PBEsol run on NaPbPt6O8 (Pm-3), (110) surface finished: surface energy = 1.31 J/m²
r2SCAN run on Al10BeO16 (#160) finished: calculated band gap = 5.37 eV
r2SCAN run on AlBe3Rh4 (#229) finished: bulk modulus = 220 GPa
Boltzmann equation in PET-OMat, on a structure that the potential relaxed and DFT didn't run on Ni3O6Rb (#12), temperature: 300 finished: mean lattice thermal conductivity at 300 K by the Boltzmann equation in a learned potential = 6.11 W/(m K), lattice thermal conductivity in its best direction at 300 K by the Boltzmann equation in a learned potential = 9.42 W/(m K), lattice thermal conductivity in its worst direction at 300 K by the Boltzmann equation in a learned potential = 0.95 W/(m K), ratio of the best direction's lattice thermal conductivity to the worst's at 300 K by the Boltzmann equation in a learned potential = 9.91, mean lattice thermal conductivity with one isotope of each element at 300 K by the Boltzmann equation in a learned potential = 6.23 W/(m K), mean width of the phonons, as a share of their frequency, at 300 K by the Boltzmann equation in a learned potential = 2.07 %
r²SCAN+rVV10 run on epsilon-Cu3Sn (Pmmn) finished: shear modulus = 48 GPa, Young's modulus = 129 GPa [expt.: shear modulus 41.69 GPa (293 K, from Young's modulus and Poisson's ratio measured in compression), Young's modulus 108.3 GPa (293 K, static compression test)]
r2SCAN run on Ba3Ca12KNb16O48 (#202) finished: volume = 12.6 Å³ per atom
r2SCAN run on SeTe5 (#13) finished: density = 5.29 g/cm³, energy above competing phases = 37 meV/atom, cohesive energy = 2.28 eV/atom
r2SCAN run on KTaTe3 (#62) finished: volume = 33.2 Å³ per atom [expt.: KTaTe3 (P21/c): volume 33.06 Å³/atom (293 K, diffraction)]
r2SCAN run on Ti2GeN (P63/mmc), (10-11) surface finished: surface energy = 1.71 J/m²
r2SCAN run on Fe3Gd2Ni7 (#65), (100) surface plane finished: work function = 3.72 eV
r²SCANh run on InN6Pa3 (#206) finished: net moment = 0.00 μB per atom
HSE06 run on ZrAl8C7 (R-3m) finished: volume = 11.6 Å³ per atom